At the r2SCAN level, LiZrRhPb [F$\bar{4}$3m] shows a volume of 17.4 Å³/atom. According to HSEsol, Pb2GeSn [Pmm2] (at 1.5 GPa) has a calculated band gap of 0.00 eV. At the r2SCAN level, ordered Hf$_{0.5}$Ti$_{0.5}$O$_2$ [P$\bar{4}$2$_1$m] shows a calculated smallest direct gap of 2.862 eV. At the HSE06 level, ordered W$_{0.5}$Mo$_{0.5}$Te$_2$ [Cmm2] shows a calculated band gap of 1.37 eV. According to PET-OMat-S (machine-learned potential), TlCu$_2$Bi [Pmmn] has a lowest optical phonon at the zone centre (negative if imaginary) of 28.07 cm⁻¹. At the HSE06 level, wurtzite aluminum antimonide [P6$_3$mc] shows a calculated band gap of 1.61 eV. Experiment gives AlSb (zincblende, F-43m) a band gap of 1.65 eV. According to GFN1-xTB (tight binding), AlB$_5$N$_6$ [P3m1] has a calculated smallest direct gap of 0.880 eV. At the PET-MAD-S 1.6 (machine-learned potential) level, InGa$_5$P$_3$Sb$_3$ [P3m1] (-3% biaxial strain in the (11-20) plane, other dimensions held) shows an energy relative to the unstrained cell of 22.20 meV/atom and a mean in-plane stress, positive in tension of -4.986 GPa. At the HSE06 level, BeCd$_2$Se$_3$ [Cc] shows a calculated band gap of 2.26 eV. According to r2SCAN, Al$_3$BN$_2$As$_2$ [Cm] has a lattice constant a of 12.48 Å, a lattice constant b of 3.411 Å, a lattice constant c of 5.893 Å, a density of 4.009 g/cm³, a mean distance to the nearest neighbour of 1.888 Å and a β of the conventional cell of 117.1 °. At the PBEsol level, Ta3TiCN3 [Pm] shows a phonon-limited resistivity at 300 K of 32.1 μΩ cm. According to HSE06, Ga5P3As2 [Imm2] has a calculated band gap of 2.07 eV. As measured, GaAs0.4P0.6 (alloy, F-43m) has a band gap of 2.1 eV (300 K). At the r2SCAN-L level, Cu2SnS3 [Imm2] (+1% biaxial strain in the (001) plane) shows a calculated band gap of 0.00 eV. According to GFN1-xTB (tight binding), IrRh7 [Fm-3m] has a shear modulus (Hill average) of 92.07 GPa, a Young's modulus (Hill average) of 239.0 GPa, an elastic constant C11 of 305.7 GPa, an elastic constant C12 of 143.1 GPa, an elastic constant C44 of 100.0 GPa and a Poisson's ratio (Hill average) of 0.298. According to SevenNet-0 (machine-learned potential), Nb$_2$NiSi$_2$ [Immm] (remark: without LO-TO splitting) has a highest zone-center phonon frequency of 421 cm-1. At the vdW-DF2 level, Zn3In3As2PTe3 [Cm] shows an energy of mixing from ZnInAsTe and ZnInPTe in the R3m structure of 0.144 meV/atom.